Calculated properties

| compound | space group | case | functional | remark | result | experiment |
|---|---|---|---|---|---|---|
| Cu5Ni | P4/mmm | - | hybrid DFT (HSE06) | - | computed VBM–CBM gap 0.00 eV | - |
| ilmenite-type calcium stannate | - | -2% isotropic strain within the (0001) plane | DFT (r2SCAN) | without LO-TO splitting | highest-frequency Γ mode without LO–TO splitting 644 cm^-1 | - |
| lithium indium oxide | I-42d | - | DFT (r2SCAN) | - | total (electronic + ionic) dielectric constant 7.8 | - |
| Sr2LaFeO6 | Fm-3m | - | SCAN | not the ground state | cell volume per atom 14.0 A^3/atom | - |
| MoVNb2 | Fm-3m | - | AM05 | - | cell volume per atom 15.7 A^3/atom | - |
| NiPd3Si8 | Pm-3m | - | DFT (r2SCAN) | - | highest zone-center phonon frequency of the computed cell 375.2 cm^-1 | - |
| Cu2SiS2Se | Imm2 | - | PET-OMAD-S (machine-learned potential) | - | cell volume per atom 18.1 A^3/atom | - |
| MnZnP | P4/nmm | - | PBEsol+SOC | - | net magnetization 0.62 μB per atom | - |
| vacancy-ordered layered perovskite cesium bismuth bromide | - | -3% isotropic strain within the (0001) plane | DFT (r2SCAN) | - | cell volume per atom 38.2 A^3/atom | unstrained Cs3Bi2Br9 (P-3m1): volume 38.79 Å³/atom (diffraction) |
| CaB2Se4 | Cccm | - | hybrid DFT (HSE06) | - | m_e* 0.49 m0 | - |
| CoLuH6 | R-3m | +1.5% isotropic strain within the (0001) plane | DFT (r2SCAN) | - | perpendicular strain ε_⊥ along the (0001) normal -0.780 % | - |
| Mo2NbSe2Te4 | P3m1 | - | rVV10 | - | E_f -0.37 eV atom⁻¹ | - |
| Al3Ga4N3Sb4 | R3m | - | PET-OMAD-S (machine-learned potential) | - | cell volume per atom 20.1 A^3/atom | - |
| magnesium boron nitride | P4/mmm | +2% isotropic strain within the (001) plane | DFT (LDA) | doubtful: the gap is so narrow that the bands may be crossed or inverted | computed minimum direct band gap 0.327 eV | - |
| Co2CaSi2 | I4/mmm | - | hybrid DFT (HSE06) | - | lowest zone-center optical phonon frequency (negative if imaginary) 217.4 cm^-1 | - |
| RhRuZrSc | F-43m | - | hybrid DFT (HSE06) | - | density of states within about 0.2 eV of the Fermi energy 0.223 states/eV per atom | - |
| Al5ZrTi2 | I4/mmm | - | DFT (PBEsol) | - | density of states within about 0.2 eV of the Fermi energy 0.525 states/eV per atom; isotropic shear modulus μ (Hill approximation) 83.93 GPa; E_VRH 202.3 GPa; elastic stiffness constant C11 199.1 GPa; elastic stiffness constant C12 80.71 GPa; elastic stiffness constant C13 64.91 GPa | - |
| Ta2SiGe | Amm2 | - | PET-OMAD-S (machine-learned potential) | - | E_f -0.32 eV atom⁻¹ | - |
| Cd5MgS4Te2 | Cm | - | DFT (PBEsol) | - | cell volume per atom 27.3 A^3/atom | - |
| titanium monosilicide | Cmcm | - | DFT (r2SCAN) | - | E_f -0.79 eV atom⁻¹ | TiSi (orthorhombic, Pnma): formation enthalpy -0.85 eV/atom |
| Al2Ni3Ca | P6/mmm | - | LAK | doubtful | density of states within about 0.2 eV of the Fermi energy 0.385 states/eV per atom | - |
| hcp Al | P63/mmc | -1.6% uniaxial strain along [0001] | vdW-DF3-opt1 | - | cell volume per atom 16.4 A^3/atom | unstrained Al (Fm-3m): volume 16.41 Å³/atom (diffraction) |
| Co4Ti3Ni | Im-3m | - | DFT (PBEsol) | - | net magnetization 0.11 μB per atom | - |
| Al6In2AgZn | Amm2 | - | DFT (r2SCAN) | - | density of states within about 0.4 eV of the Fermi energy 0.308 states/eV per atom; isotropic shear modulus μ (Hill approximation) 28.34 GPa; E_VRH 74.36 GPa; highest zone-center phonon frequency of the computed cell 365.7 cm^-1; mixing enthalpy with respect to Cm ZnInAl3 and Cm AgInAl3 -1.008 meV atom⁻¹; polycrystalline Poisson's ratio ν (Hill average) 0.312 | - |